Formula; Space group; Case; Theory; Calculated band gap [eV]; experiment
monoclinic ScInN2; No. 8; ε_[100] = -3.6%, uniaxial; HSE; 1.98; -
rutile GeO2; P42/mnm; -1.6% uniaxial strain along [100]; GW (G0W0 from PBE); 3.13; unstrained GeO2 (rutile, P42/mnm): band gap 4.68 eV
wurtzite GaP; No. 186; -; GW (G0W0 from PBE); 2.04; GaP (P63mc): band gap 2.19 eV (nanostructure, film, 10 K, photoluminescence excitation)
LiCdPO4; I-4; +0.8% biaxial strain in the (110) plane; HSE06@PBE; 4.79; -